{"formula": "In6Al3GaP10", "sg": "Pm", "case": "-3% biaxial strain in the (100) plane", "xc": "HSE06", "atomic volume [Å³ per atom]": 22.5}
{"formula": "ZnInGaSe3Te", "sg": "P1, #1", "case": "-1.2% [100] uniaxial strain", "xc": "HSE06", "atomic volume [Å³ per atom]": 27.8}
{"formula": "Cr3Si-type Nb3Pt", "xc": "TPSS", "atomic volume [Å³ per atom]": 17.4, "lab value": "volume = 17.13 Å³/atom (diffraction)"}
{"formula": "GaBPAs", "sg": "R3m, #160", "case": "-1.2% biaxial strain parallel to (0001)", "xc": "optB88-vdW", "atomic volume [Å³ per atom]": 17.4}
{"formula": "FeCo4Ga5", "sg": "P4/mmm, #123", "xc": "PBEsol", "atomic volume [Å³ per atom]": 11.5}
{"formula": "HfTi2Ga4", "sg": "Immm, #71", "xc": "r2SCAN+SOC", "atomic volume [Å³ per atom]": 16.4}
{"formula": "Nb3Cu", "sg": "Pm-3n, #223", "xc": "LDA", "atomic volume [Å³ per atom]": 15.8}
{"formula": "Ta5Re3", "sg": "P4/mmm, #123", "xc": "HSE06", "atomic volume [Å³ per atom]": 16.6}
{"formula": "Y3TiCo8", "sg": "R3m, #160", "case": "at a pressure of 5 GPa", "xc": "PBEsol", "atomic volume [Å³ per atom]": 13.2}
{"formula": "Mo6AlSi", "sg": "P4/mmm", "xc": "MS0", "atomic volume [Å³ per atom]": 15.1}
{"formula": "AgPtCuAl5", "sg": "P4mm, #99", "xc": "r²SCAN", "atomic volume [Å³ per atom]": 15.0}
{"formula": "LaLi5", "sg": "F-43m, #216", "xc": "HSE06", "atomic volume [Å³ per atom]": 23.3}
{"formula": "Y3HfO", "sg": "Pm-3m, #221", "xc": "PBEsol", "atomic volume [Å³ per atom]": 21.5}
{"formula": "EuMgSb", "sg": "I4/mmm", "xc": "r²SCAN", "atomic volume [Å³ per atom]": 27.8}
{"formula": "ZrIrAl", "sg": "P-62m", "xc": "PET-MAD-S 1.6 (machine-learned potential)", "atomic volume [Å³ per atom]": 17.3}
{"formula": "Ta2WSiC4", "sg": "P3m1, #156", "case": "+2.25% biaxial strain parallel to (0001)", "xc": "r²SCAN", "atomic volume [Å³ per atom]": 13.2}
{"formula": "Mg2HfGa", "sg": "P4/mmm, #123", "xc": "HSE06", "atomic volume [Å³ per atom]": 19.2}
{"formula": "BaAgNiAl5", "sg": "C2/m, #12", "case": "-0.75% [010] uniaxial strain", "xc": "PET-MAD-S 1.6 (machine-learned potential)", "atomic volume [Å³ per atom]": 19.4}
{"formula": "antifluorite Li2S", "sg": "Fm-3m", "xc": "PET-OMat-S (machine-learned potential)", "atomic volume [Å³ per atom]": 15.4, "lab value": "volume = 15.62 Å³/atom (diffraction)"}
{"formula": "MnAl6Si2", "sg": "P-62m, #189", "xc": "OFR2", "atomic volume [Å³ per atom]": 15.1}
{"formula": "Ru2PtNiAl4", "sg": "P4mm, #99", "xc": "HSE06", "atomic volume [Å³ per atom]": 13.1}
{"formula": "Ge7S5Se2", "sg": "C2/m, #12", "xc": "r²SCAN", "atomic volume [Å³ per atom]": 20.5}
{"formula": "CrRhAs", "sg": "P-62m, #189", "case": "ferromagnetic alignment", "xc": "r²SCAN", "atomic volume [Å³ per atom]": 15.1, "lab value": "CrRhAs (P-62m): volume = 14.58 Å³/atom (diffraction)"}
{"formula": "NbMoO5", "sg": "P4/nmm, #129", "xc": "mBEEF", "atomic volume [Å³ per atom]": 14.4}